[Boltzmann equation in r²SCAN] Suzuki-type Na6CdCl8, temperature: 150, grain: 20: average κL at 150 K (BTE, r2SCAN) = 3.01 W/m-K, lowest principal lattice thermal conductivity at 150 K from the phonon Boltzmann equation with r2SCAN force constants = 3.01 W/m-K, κL,max/κL,min at 150 K (r2SCAN, BTE) = 1.00, ⟨Γ/ω⟩ (phonon BTE, r2SCAN, 150 K) = 1.74 %, off-diagonal share of the lattice thermal conductivity at 150 K from r2SCAN Boltzmann transport = 10.92 %, average lattice thermal conductivity at 150 K for a grain size of 20 nm (BTE, r2SCAN) = 1.64 W/m-K
[r2SCAN meta-GGA] Ti3CuO [Cmcm], (010) surface: surface energy = 2.0 J/m2
[PBEsol, with HSE06's band energies] ZnBe3Te4 [P-43m], carriers: holes: hole mobility along the highest-mobility axis (full matrix elements) = 290 cm²/Vs, hole weighted mobility μw = 170 cm²/Vs, hole momentum relaxation time = 72 fs, thermopower magnitude at a hole density of 10¹⁸ cm⁻³ from the same model = 400 uV/K, acoustic-phonon share of the inverse hole mobility 1/μh (nearest 5%) = 20 %, hole density-of-states effective mass (HSE06 bands) = 0.69 mₑ
[r2SCAN meta-GGA] Tm2TeO6 [P42/mnm], (103) surface: surface energy = 1.5 J/m2
[the Boltzmann equation for a metal (r²SCAN, scaled by Ziman's formula, with PBEsol's spin-orbit correction)] Ir4Cu2B3 [Amm2]: electrical resistivity due to phonon scattering at 77 K in the Ziman approximation, using r2SCAN with any correction for spin-orbit interaction = 1.44 micro-ohm cm
[r²SCAN, of the electrons alone, at long wavelengths] Pb2Ti3O8 [C2/m]: linear birefringence = 0.160, refractive index (RI) = 2.363
[perturbation theory (r²SCAN)] Be2SnSiSb4 [I-4]: AMSET input high-frequency relative permittivity = 13.2
[r²SCAN+D4] PtTe [R-3m]: shear modulus = 28 GPa, E-modulus = 74 GPa
[r²SCAN+DMFT at 600 K with a fixed double counting] ZrMnSi [Pnma], double counting: fixed, kelvin: 600: percentage of magnetic-ion-derived states at the poorer edge of the DMFT gap Eg, reported as 0 if Eg is zero or set by a wide band = 0.00 %
[revTPSS] TcIn [I4/mmm]: net spin moment = 0.0 μB/atom
[r²SCAN+D4] YbS2 [Fddd]: V/N = 21 Å3/atom [lab value: YbS2 (P4/nmm): volume 19.06 Å³/atom (diffraction)]
[r²SCAN's bands fitted to HSE06's (with spin-orbit coupling)] HgZn2Se3 [Imm2], temperature: 300, bands: hse06, carriers: holes, doping: 19: band-gap energy of the bands employed, from HSE06 with spin-orbit coupling (SOC) = 1.22 eV